Calculated properties

Compound  Space group  System  Method  Remark  Result  lab value
ZnHgSSe  Pmm2  +3% biaxial strain in the (001) plane, other dimensions held  DFT-r2SCAN  -  average nearest-neighbor distance ⟨dNN⟩ 2.492 Å; shortest bond length from Zn to its first coordination sphere 2.420 Å; maximum first-shell Zn–neighbour separation r_max 2.509 Å  -
Ca5EuAg3Si5  Cm  -  PBE+U  -  net magnetization 0.52 μ_B/atom  -
lutetium niobate  P-4m2  -  DFT-PBEsol  -  hole effective mass (harmonic mean over directions) 1.459 m0  -
ordered Ta0.5Nb0.5WS4  Pm  -  PET-OMAD-S (machine-learned potential)  -  K0 33 GPa  -
KCaCO3F  P-6m2  (0001) in-plane biaxial strain of -3.6%, no out-of-plane cell relaxation  DFT-PBEsol  -  low-frequency dielectric constant 6.6  -
ordered W0.5Mo0.5S2  -  two-dimensional structure, biaxial in-plane strain ε = -0.75%  RPBE  -  computed minimum direct band gap 1.819 eV  -
ordered W0.5Mo0.5N  P-3m1  (0001)-plane biaxial strain: +1%  DFT-PBEsol  -  unit cell dimension a 2.860 Å; c 5.660 Å; D_calc 12.75 g/cc; average nearest-neighbor distance ⟨dNN⟩ 2.172 Å; shortest bond length from N to its first coordination sphere 2.169 Å; maximum first-shell N–neighbour separation r_max 2.180 Å  -
Fe4P  P-43m  -  AM05  -  DOS within ~0.2 eV of EF 0.991 states/eV per atom; spin polarization ratio near the Fermi energy -25.32 %; largest atomic spin magnetic moment 1.969 Bohr magnetons  -
MnFeCoNi  Pmm2  (001)-plane biaxial strain: +1.6%  PET-OMat-S (machine-learned potential)  -  E(ε) − E(0) 5.538 meV atom⁻¹; mean in-plane normal stress in the tension-positive convention 5.184 GPa  -
t-zirconium dioxide  -  -  DFT-PBEsol  -  volume 11.1 Å3/atom  volume = 11.13 Å³/atom (diffraction)
BaLi2Se2  I4/mmm  -  DFT-PBE  -  enthalpy of formation -1.56 eV per atom  -
Sr2FeTaO6  P4/mmm  -  DFT-r2SCAN  -  volume 12.7 Å3/atom  Sr2FeTaO6 (P21/c): volume = 12.57 Å³/atom (diffraction)
β-GaS  P63/mmc  -  DFT-HSE06  -  computed Eg 2.30 eV  band gap = 2.5 eV
CsGeI2Br  Pmmm  (001)-plane biaxial strain: -1%  DFT-r2SCAN  -  volume 38.9 Å3/atom  -
tetragonal SrHfO3  I4/mcm  at 2.5 GPa  DFT-PBEsol  -  volume 13.2 Å3/atom  -
Ga2O3  R-3c  on the lattice of Sc2O3  DFT-PBE  doubtful  orientationally averaged electronic relative permittivity εr,∞ 6.276; static refractive index n(0) averaged over directions 2.505  unstrained Ga2O3 (C2/m): electronic permittivity = 3.7 (from n squared); unstrained Ga2O3 (β, C2/m): refractive index = 1.95 (at 800 nm, approximate, anisotropy very small)
Ta3Mo  P4/mmm  (001)-plane biaxial strain: -1.5%  DFT (LDA)  -  volume 16.4 Å3/atom  -
ZrWC2  Pmm2  -  DFT-r2SCAN  -  volume 11.9 Å3/atom  -
ScTaGe4  F222  +0.8% [100] uniaxial strain  DFT (LDA)  -  DOS within ~0.2 eV of EF 0.355 states/eV per atom  -
PbFe2SnO6  R3  -  PET-OMat-S (machine-learned potential)  -  elastic constant C44 42.56 GPa; ν_VRH 0.321; longitudinal sound speed in the polycrystalline material 5.303 km/s; polycrystalline transverse sound velocity 2.721 km/s; Debye temperature from elastic constants 390.3 K  -
ordered Ta0.5Nb0.5VO5  P4  +2.4% strain along the [001] axis, no transverse cell relaxation  DFT-PBEsol  -  average nearest-neighbor distance ⟨dNN⟩ 1.736 Å; shortest bond length from Ta to its first coordination sphere 1.818 Å; maximum first-shell Ta–neighbour separation r_max 2.280 Å  -
TiTa2Nb2Ru5  P4/mmm  at 2.5 GPa  DFT (LDA)  -  DOS within ~0.2 eV of EF 0.898 states/eV per atom  -
K2Li3GaO4  P2_1/c  (001)-plane biaxial strain: -1.6%  HSE06@PBE  -  computed Eg 5.22 eV  -
AgGaOS  R3m  -  DFT (LDA)  -  enthalpy of formation -0.74 eV per atom  -